DFT-LDA run on wurtzite BP finished: computed smallest valence-to-conduction band gap at the same k-point = 2.728 eV [experiment: BP (F-43m): smallest direct gap 4.25 eV (film, photo- and electroreflectance)]
LDA (VWN) run on YTiO3 [Pm-3m], on the lattice of YAlO3 finished: near-Fermi-level density of states (DOS, window half-width ≈ 0.2 eV) = 0.300 states/eV per atom
DFT (PBEsol) run on ordered In0.75Ga0.25P [Amm2], (001) biaxial strain, ε = +0.75% finished: a-axis lattice constant = 4.109 Å, lattice parameter b = 8.223 Å, c-axis length = 11.45 Å, ρ = 4.618 g/cm^3, ⟨dNN⟩ = 2.458 Å, minimum distance from Ga to its nearest neighbors = 2.395 Å
DFT (PBE) run on RuNb2N3 [P-62m] finished: volume per atom = 11 Å³/atom
vdW-DF-cx run on MnAu2 [I4/mmm], +2.4% biaxial strain in the (001) plane, other dimensions held finished: computed energy gap = 0.0 eV
HSE06 hybrid DFT run on CuGaSi2O6 [C2/c] finished: computed energy gap = 3.8 eV
DFT-LDA run on CoCuAl [F-43m] finished: net spin moment = 0.2 μB per atom
optB88-vdW run on TaAl3 [I4/mmm] finished: formation enthalpy = -0.2 eV/atom
DFT (PBE) run on Sr2HfSnO6 [P4/mmm] finished: volume per atom = 14 Å³/atom
LAK run on B2NP [R3m] finished: harmonic average of the effective mass of holes over crystal directions = 0.280 m_e
PW91 run on SnSi2 [I4/mmm] finished: formation enthalpy = 0.4 eV/atom
PET-OMat-S (machine-learned potential) run on La2RuAlO6 [P4/mmm] (remark: without LO-TO splitting) finished: top zone-centre optical mode = 723 1/cm
MACE-MPA-0 (machine-learned potential) run on ZrTiWN3 [P3m1] (remark: without LO-TO splitting) finished: top zone-centre optical mode = 473 1/cm
optB88-vdW run on MgHg3S3Se [Pm], (001) in-plane biaxial strain of +2%, no out-of-plane cell relaxation (remark: doubtful: the gap is so narrow that the bands may be crossed or inverted) finished: computed energy gap = 0.1 eV
SevenNet-l3i5+D3(BJ) (machine-learned potential) run on CuNbO3 [R-3c], (0001) biaxial strain, ε = -1% finished: E_strain = 2.018 meV per atom, avg. in-plane stress (+ = tension) = -2.907 GPa
EAM (force field) run on Pd2Pt3 [I4/mmm] (remark: without LO-TO splitting) finished: top zone-centre optical mode = 193 1/cm